| crystal | space group | system | method | remark | result | measured |
|---|---|---|---|---|---|---|
| PtCu2In | #119 | - | r²SCAN | - | D_calc 12.39 g/cc; average nearest-neighbour interatomic distance 2.722 Å; unit cell dimension a 3.850 Å; cell parameter along the c axis 7.901 Å; average nearest-neighbor distance at the 12-coordinate Cu site 2.746 Å | - |
| rhombohedral elemental bismuth | - | +0.8% biaxial strain in the (11-20) plane | DFT-LDA | without LO-TO splitting | maximum zone-center phonon frequency (no LO-TO splitting) 99 cm⁻¹ | unstrained Bi (rhombohedral (A7), R-3m): highest zone-centre phonon 98 cm⁻¹ (Raman) |
| FrYSe2 | #166 | +1.6% uniaxial strain along [11-20], other dimensions held | HSE | - | computed lowest direct band-gap energy E_dir 3.000 eV; elastic strain energy 1.756 meV/atom; tension-positive uniaxial stress 1.038 GPa | - |
| MgCr2O5 | #63 | - | PBEsol+U | - | average DOS within approximately ±0.4 eV of the Fermi level 0.254 states/eV per atom; spin polarization near EF 100 %; highest spin magnetic moment among all atomic sites 1.768 μB | - |
| Sr2ZnO3 | #62 | - | HSE | - | computed energy band gap 4.30 eV | - |
| Na2LaBiTeS3 | Pm | +0.5% uniaxial strain along [001] | HSE | - | computed lowest direct band-gap energy E_dir 2.676 eV | - |
| Li6TePo2 | #71 | - | GGA-PBEsol | - | static dielectric constant ε0 9.0 | - |
| TiSi3C4 | #38 | +0.75% uniaxial strain along [010] | PET-OMAD-S (machine-learned potential) | - | cell volume per atom 11.1 A^3/atom | - |
| Ge3Si3C2 | Pmm2 | at 6 GPa | HSE12s | doubtful | computed energy band gap 0.27 eV | - |
| CrTi2SiC4 | #156 | - | GGA-PBEsol | - | net magnetization 0.24 μ_B/atom | - |
| Cu2SnS2Se | Imm2 | - | HSE | - | computed lowest direct band-gap energy E_dir 0.656 eV; orientationally averaged effective hole mass (harmonic average) 0.300 mₑ | - |
| PdNi3Ge2 | #99 | - | DFT-LDA | - | cell volume per atom 12.4 A^3/atom | - |